Simulation summary

ZrHfO$_{4}$ [No. 65], applied [100]–[001] shear of +0.75%
functional: hybrid DFT (HSE06)
computed smallest direct gap: 5.337 eV
hole mass (harmonic mean over directions): 1.846 m_e
energy relative to the unstrained cell: 0.249 meV/atom
shear stress: 0.838 GPa

ZnSnP2 [Aem2]
functional: DFT (r2SCAN)
volume: 22.6 Å³/atom

Y2Mn3NiSi4 [P-4m2]
functional: SevenNet-l3i5 (machine-learned potential)
volume: 15.6 Å³/atom

C$_{14}$H$_{4}$Se$_{12}$ [No. 4], lattice parameters set to C$_{14}$H$_{4}$S$_{12}$ values
functional: r²SCAN+D4
hole mass (harmonic mean over directions): 0.949 m_e

Zn$_{4}$Pt$_{5}$Co [No. 123], (001) biaxial strain, ε = -0.5%
functional: PBEsol+DMFT
largest lasting moment of a d shell in the paramagnet: 1.787 μB
largest instantaneous moment of a d shell: 1.948 μB

AlRbP [No. 12]
functional: DFT (PBEsol)
lowest optical phonon at the zone centre (negative if imaginary): 64.22 cm⁻¹

LiScPdGe [P4222]
functional: DFT (r2SCAN)
density: 5.860 g/cm³
mean distance to the nearest neighbour: 2.692 Å
lattice constant a: 6.442 Å
lattice constant c: 6.308 Å

PbCuLa$_{3}$Se$_{7}$ [No. 173]
functional: r²SCANh
computed band gap: 1.15 eV

MoCo3Si5 [P3m1], on the lattice of MoPt3Si5
functional: hybrid DFT (HSE06)
computed band gap: 0.00 eV

RhBaO$_{6}$Br [No. 149]
functional: DFT (r2SCAN)
remark: doubtful: two programs disagree under PBEsol
hole mass (harmonic mean over directions): 2.155 m_e

ZnTi$_{2}$Zr$_{2}$ [No. 65], lattice parameters set to Zr$_{2}$Ti$_{2}$Ag values
functional: DFT (PBEsol)
bulk modulus: 96 GPa

MoSSe [No. 6]
functional: r²SCAN+rVV10
computed band gap: 0.00 eV
experiment: MoSSe (P3m1): optical gap = 1.78 eV (film, 1 layer, 0 K, photoluminescence of the neutral exciton)